First-principles data

Task: estimate the GW (G₀W₀@HSE06) result for Al5GaSbAs5 (P3m1) ((0001)-plane biaxial strain: -4.5%, cell clamped out of plane).
Answer: calculated band gap 0.98 eV

Task: estimate the MS0 result for the titanium gold chloride TiAuCl6 (P-1).
Answer: calculated band gap 0.00 eV

Task: estimate the DFT (PBEsol) result for Ba2Mg4P2SbAs (I4mm).
Answer: calculated band gap 0.92 eV

Q: What does HSEsol give for the europium cobalt germanide EuCo2Ge2 (I4/mmm)?
A: The calculated band gap is 0.00 eV.

Task: estimate the optB88-vdW result for M'-TaYO4 (P2/c).
Answer: calculated band gap 4.09 eV
Experiment gives TaYO4 (P2/c) a band gap of 5.1 eV (powder, absorption edge and luminescence excitation).

Q: What does hybrid DFT (HSE06) give for 3R-WSe2?
A: The calculated band gap is 1.49 eV.
Measurements on WSe2 (2H, P63/mmc) find a band gap of 1.2 eV (bulk, indirect).

Task: estimate the DFT (r2SCAN) result for Ga3AgAs2Se2 (P-4m2).
Answer: calculated band gap 0.42 eV

Task: estimate the DD-RSH-CAM result for Ba2AuAs (R-3m).
Answer: calculated band gap 1.12 eV

Task: estimate the hybrid DFT (HSE06) result for intermetallic MnFeZnAl3 (I4/mmm) (remark: doubtful: it relaxed to a cell whose proportions differ from the given one's by over 8%).
Answer: calculated band gap 0.00 eV

Q: What does hybrid DFT (HSE06) give for ZrSrSO6 (P312)?
A: The calculated band gap is 3.96 eV.

Q: What does BLYP give for Cs3PS3 (R3m) (+1.5% uniaxial strain along [1-100]) (remark: doubtful: it relaxed to a cell whose proportions differ from the given one's by over 8%)?
A: The calculated band gap is 2.43 eV.

Q: What does GW (G₀W₀@r2SCAN) give for the potassium beryllium arsenide KBeAs (P-6m2) (in the KBeP lattice)?
A: The calculated band gap is 1.84 eV.

Task: estimate the r2SCANh result for Be3Hg3Se4Te2 (P3m1).
Answer: calculated band gap 0.43 eV

Task: estimate the DD-r2SCANH result for the potassium lanthanum titanium oxide KLaTi2O6 (P4/mmm).
Answer: calculated band gap 3.59 eV

Task: estimate the hybrid DFT (HSE06) result for intermetallic Zr2Sn (Cmmm).
Answer: calculated band gap 0.00 eV

Task: estimate the HISS result for intermetallic Co4CuAgAl4 (Pm) (remark: doubtful: the cell isn't fully relaxed).
Answer: calculated band gap 0.00 eV

Task: estimate the hybrid DFT (HSE06) result for InTlSeCl6 (I-4) (in the TlInSeBr6 lattice).
Answer: calculated band gap 3.46 eV

Task: estimate the r2SCANh+SOC result for RbAsSe3 (Immm).
Answer: calculated band gap 1.38 eV

Q: What does DD-r2SCANH+SOC give for HfBaAs2O8 (P-3)?
A: The calculated band gap is 7.96 eV.

Task: estimate the HSE12s result for the titanium zinc chloride Ti2ZnCl4 (C2/m) (2 GPa).
Answer: calculated band gap 0.00 eV

Q: What does optPBE-vdW give for intermetallic MgScZr (P3m1)?
A: The calculated band gap is 0.00 eV.

Task: estimate the r2SCAN+D3(BJ)-ATM result for rock-salt SrO (Fm-3m) (+1.6% biaxial strain in the (001) plane).
Answer: calculated band gap 3.69 eV
Experiment gives unstrained SrO (Fm-3m) a band gap of 5.7 eV.

Q: What does r2SCAN+D3(BJ) give for Al2BAs3 (I-4m2) (+1.5% equibiaxial strain in (001))?
A: The calculated band gap is 1.09 eV.

Task: estimate the TASK result for the tin silicide SnSi7 (I-42m).
Answer: calculated band gap 0.81 eV